crystal  symmetry  system  functional  remark  result  measured
Sr3P2  P-3m1  (10-10) surface, 17.6 Å film  WC  -  E_vac − E_VBM 3.5 eV  -
inverse spinel NiFe2O4  No. 74  Cr-on-Ni substitution, 1 in 4  r²SCAN+rVV10  -  net spin magnetic moment per cell 48 μ_B; largest atomic spin magnetic moment 4.002 μ_B  -
MnIr3  Pm-3m  (111) surface, 6.5 Å film  BEEF-vdW  -  workfunction 5.3 eV  -
LiH3Si2O6  Fdd2  -  MACE-MPA-0 (machine-learned potential)  -  Debye temperature ΘD from the average sound velocity 524.5 K  -
tetragonal AgCl  No. 136  -  HSE12  -  theoretical direct band gap 3.064 eV  AgCl (Fm-3m): smallest direct gap 5.1 eV (roughly, at an unstated temperature, from the absorption edge)
GaSe  P-6m2  -  r²SCAN+D3(BJ)  -  unit-cell parameter a 3.757 angstrom; c-axis length 16.07 angstrom  a = 3.749, c = 15.907 Å (epsilon-GaSe, hexagonal layered, powder X-ray diffraction)
orthorhombic perovskite SrHfO3  No. 62  Y-on-Sr substitution, 1 in 8  r2SCAN  -  unit-cell parameter a 5.795 angstrom; cell parameter along the b axis 8.145 angstrom; c-axis length 5.729 angstrom; mean dopant-site bond length (CN = 8) 2.528 angstrom; relative change in volume per atom -0.956 %  -
cubic Sc3SiC  No. 221  Al-on-Si substitution, 1 in 7  PET-OMat-S (machine-learned potential)  -  energy of substitution 0.3 eV  -
Ag2Cu2TeO6  -  (010) thin film, about 9 Å thick (on the ordered crystal's own axes), with Zn for the outermost Cu  r2SCAN  -  magnetization M 0.1 μB/atom  -
Cu4CrFeSn2S8  I-4m2  -  r2SCAN  doubtful  largest atomic spin magnetic moment 3.692 μ_B  -
hexagonal Hf2CSb  No. 194  (11-20) slab, 8.4 Å film  r²SCAN+SOC  doubtful: it includes the strain energy of another functional's geometry  surface formation energy 1.8 J/m²  -
monoclinic ordered In0.25Ga0.75Se0.75S0.25  No. 6  atomically thin sheet, 2 layers  HSE06+D3  -  theoretical direct band gap 2.448 eV; directionally averaged hole effective mass (harmonic mean) 3.740 m_e  -
AlB2-type VB2  -  Ni-on-vanadium substitution, 1 in 8  PBEsol  -  energy of substitution 3.0 eV  -
tetragonal Ba3CrO5  No. 140  neutral Ba vacancy (8-fold site), 36-atom cell  EV93  -  net spin magnetic moment per cell 6.012 μ_B; largest atomic spin magnetic moment 1.476 μ_B  -
orthorhombic ordered Sr0.5Ca1.5SnO4  No. 38  -  RPA@r²SCAN  doubtful: the cell and its end members may not have kept one structure  ΔH_mix relative to Sr2SnO4 (I4/mmm) and Ca2SnO4 (I4/mmm) 4.691 meV per atom  -
orthorhombic WRuIr2O8  No. 35  neutral Ir vacancy (site 2 of 2), 24-atom cell  r2SCAN  -  mean density of states in a window of roughly ±0.4 eV centred on EF 0.427 states/eV per atom  -